Simulation summary

HSE run on Na2SnZrSe4 (P2/m, #10) finished: average volume per atom = 25.0 Å³/atom
MS-B86bl run on Hf2GaC (R-3m), -0.75% uniaxial strain along [11-20] finished: N(E) within ~0.2 eV of E_F = 0.271 states/eV per atom, Fermi-surface average of v_F = 6.542 10⁵ m/s
HSE run on AuGaS2 (Cc, #9) finished: computed minimum direct energy gap = 2.714 eV
HSE run on Lu2O2Te (P-3m1, #164), +1% (10-10) biaxial strain finished: average volume per atom = 18.2 Å³/atom
GGA-PBEsol run on RaMgPH (P3m1, #156) finished: wavenumber of the lowest-lying optical phonon at the Brillouin zone centre (negative if imaginary) = 124.6 cm-1, average high-frequency dielectric constant = 7.962, long-wavelength index of refraction (isotropic average) = 2.822, n_e − n_o = -0.081
r²SCAN run on YErC4 (Cmmm, #65), cell parameters taken from LaYC4 (remark: doubtful: the cell isn't fully relaxed) finished: magnetic moment per atom = 0.44 μB/atom
GGA-PBEsol run on LaPd4Zn2 (I4/mmm, #139) finished: B_0 = 132 GPa
r²SCAN run on Ba4ZnAl (P4/mmm, #123) finished: ρ_ph(300 K) in the ab plane = 35.75 micro-ohm cm, ρ_c (phonon-limited, 300 K) = 104.7 micro-ohm cm, electron-phonon coupling parameter = 0.318, electron mean free path at 300 K = 6.316 nm
PET-OMat-S (machine-learned potential) run on In5Al3As4Sb4 (R3m, #160) finished: E_form = -0.18 eV per atom
HSE run on CsKNb2O6 (R3m, #160) finished: E_form = -2.51 eV per atom
GGA-PBEsol run on MgHe2TiF6 (Fm-3m, #225) finished: Poisson's ratio (Voigt–Reuss–Hill average) = 0.276, polycrystalline longitudinal sound velocity = 7.095 km s⁻¹, shear sound speed (polycrystalline) = 3.945 km s⁻¹, Debye characteristic temperature from elastic data = 579.4 K
MACE-MPA-0 (machine-learned potential) run on VGeS4 (I41md) finished: average volume per atom = 18.9 Å³/atom
r²SCAN+SOC run on Hf5ZrAs8 (I-4, #82) finished: E_form = -0.93 eV per atom
DFT-LDA run on Pt2In2Sn (P-3m1, #164) finished: N(E) within ~0.2 eV of E_F = 0.347 states/eV per atom
SCAN0 run on wurtzite gallium monophosphide (P6_3mc, #186), +1.2% (10-10) biaxial strain finished: computed minimum direct energy gap = 3.027 eV; vs measured: GaP (P63mc): band gap = 2.19 eV (nanostructure, film, 10 K, photoluminescence excitation)
DFT-LDA run on CaNiLiGa (R3m, #160) (remark: doubtful: it includes the strain energy of another functional's geometry) finished: E_form = -0.32 eV per atom
DFT-LDA run on VCr3B2 (Fmm2, #42), +1.6% [001] uniaxial strain, lateral dimensions fixed finished: N(E) within ~0.2 eV of E_F = 0.826 states/eV per atom, strain-induced change in total energy = 4.084 meV/atom, uniaxial stress (tension positive) = 8.758 GPa
optB86b-vdW run on scandium digermanide (ScGe2) (Cmcm, #63) (remark: doubtful: it includes the strain energy of another functional's geometry) finished: E_form = -0.63 eV per atom
r²SCAN run on Zr2Si3 (Fdd2, #43) finished: electrical resistivity at 300 K = 79.6 micro-ohm cm
r²SCAN+SOC run on Sc2HfTaO (P4/mmm) finished: N(E) within ~0.2 eV of E_F = 0.860 states/eV per atom
AM05 run on Heusler LiAg2In finished: N(E) within ~0.2 eV of E_F = 0.272 states/eV per atom, Fermi-surface average of v_F = 12.71 10⁵ m/s
AM05 run on TiAuZn (P4mm, #99) finished: N(E) within ~0.2 eV of E_F = 0.949 states/eV per atom, maximum atom-resolved spin moment = 0.002 μB
GGA-PBEsol run on PtAl3 (P63/mmc) finished: E_form = -0.49 eV per atom
r²SCAN run on ZrTiVSi6 (Cm, #8) finished: E_form = -0.27 eV per atom